Simulation summary

SevenNet-l3i5 (machine-learned potential) run on Y2NOCl (P3m1) (remark: without LO-TO splitting) finished: highest phonon wavenumber at q = 0 (without LO–TO splitting) = 526 cm^-1
HSE06 run on Pd3Al (Cmmm), lattice parameters set to Ni3Al values finished: calculated electronic band gap = 0.00 eV
AM05 run on LaFe2Sn (P6_3/mmc), lattice parameters set to LaFe2Ge values finished: density of electronic states g(E) within roughly 0.2 eV on either side of the Fermi level = 0.773 states/eV per atom, spin polarization near E_F = -4.24 %, maximum atom-resolved spin moment = 1.400 Bohr magnetons
r2SCAN run on CaMgSn2O6 (Pmn2_1) (remark: doubtful) finished: harmonic average of the effective mass of holes over crystal directions = 4.272 m₀
PBEsol run on zircon-type gadolinium orthovanadate, uniaxial [110] strain of +1.5%, laterally clamped finished: net spin moment = 1.17 μB per atom
PET-OMat-S (machine-learned potential) run on InMnGe (P4/nmm) finished: VRH shear modulus G = 40.96 GPa, E_VRH = 99.40 GPa, single-crystal elastic constant C11 = 91.05 GPa, single-crystal elastic constant C12 = 41.64 GPa, single-crystal elastic constant C13 = 25.97 GPa, single-crystal elastic constant C33 = 158.9 GPa
r2SCAN run on Cs2HAuBr6 (I4/mmm) finished: conduction-band effective mass = 1.00 m₀
optB86b-vdW run on Ta7Cr (I4/mmm) finished: density of electronic states g(E) within roughly 0.2 eV on either side of the Fermi level = 1.264 states/eV per atom
r2SCAN run on Zr10Cu4InGa (Cmmm), at 15 GPa finished: lattice parameter along the a axis = 5.900 angstrom, length of lattice vector b = 15.86 angstrom, c-axis lattice parameter = 5.900 angstrom, density = 8.129 g/cm³, mean NN distance = 2.794 angstrom, smallest first-neighbour distance of gallium = 2.950 angstrom
r2SCAN run on CsAgO (I4/mmm) finished: volume per atom = 27.2 Å3/atom [expt.: volume = 26.96 Å³/atom (diffraction)]
PBEsol+DMFT run on full-Heusler ZrCo2Ga (Fm-3m), -1% biaxial strain in the (001) plane finished: calculated electronic band gap = 0.00 eV
HSE06 run on Ag2HfSO6 (Fm-3m) finished: lattice parameter along the a axis = 7.456 angstrom, density = 8.370 g/cm³, mean NN distance = 1.897 angstrom, smallest first-neighbour distance of hafnium = 2.068 angstrom, longest Hf bond length in the first coordination shell = 2.068 angstrom
PBEsol run on cubic perovskite strontium ferrate(IV) (Pm-3m) finished: density of electronic states g(E) within roughly 0.2 eV on either side of the Fermi level = 0.232 states/eV per atom, spin polarization near E_F = -30.63 %, maximum atom-resolved spin moment = 2.720 Bohr magnetons [expt.: ordered moment = 2.7 μB (cubic perovskite, for Fe, 77 K, stoichiometric, helical order)]
r2SCAN run on C6H2Cl2O4 (P21/c), -1% biaxial strain in the (001) plane finished: harmonic average of the effective mass of holes over crystal directions = 3.366 m₀
MACE-MPA-0 (machine-learned potential) run on Ni5CuIn4 (P4/mmm) finished: softest optical mode frequency at q = 0 (negative if unstable) = 54.84 cm^-1
PBEsol run on ZrNb2Si3Ge3 (C2) finished: heat of formation = -0.57 eV/atom